Simulation summary

Ta3O7F (Cmmm) by r2SCAN+rVV10 (remark: without LO-TO splitting) → highest Γ-point phonon frequency 905 1/cm
Cs3TlF6 (P21/c) by r2SCAN (remark: without LO-TO splitting) → highest Γ-point phonon frequency 445 1/cm
Ge2TeSe (R3m) by r2SCAN+rVV10 (remark: without LO-TO splitting) → highest Γ-point phonon frequency 199 1/cm
monoclinic GeAs (C2/m) by r2SCAN+rVV10 (remark: without LO-TO splitting) → highest Γ-point phonon frequency 310 1/cm; vs observed: highest zone-centre phonon 308 cm⁻¹ (single crystal, polarized Raman)
BiZr₃F₁₅ (R3m) by r2SCAN (remark: without LO-TO splitting) → highest Γ-point phonon frequency 644 1/cm
NaLaO(OH)₂ (Fmmm) by HSE06 (remark: without LO-TO splitting) → highest Γ-point phonon frequency 3909 1/cm
Li₃TlF₆ (P3̄c1) by r2SCAN (remark: without LO-TO splitting) → highest Γ-point phonon frequency 556 1/cm
Ba₂AcN₂Cl (Cm) by r2SCAN+rVV10 (remark: without LO-TO splitting) → highest Γ-point phonon frequency 446 1/cm
VO₂(ClO₂) (C2) by r2SCAN (remark: without LO-TO splitting) → highest Γ-point phonon frequency 1044 1/cm
hafnium carbodiimide (C2/m) by r2SCAN (remark: without LO-TO splitting) → highest Γ-point phonon frequency 2118 1/cm
Li₂MgTiO₄ (I4̄) by r2SCAN (remark: without LO-TO splitting) → highest Γ-point phonon frequency 743 1/cm
Li4(CN2)F2 (C2/m) by HSE06 (remark: without LO-TO splitting) → highest Γ-point phonon frequency 2098 1/cm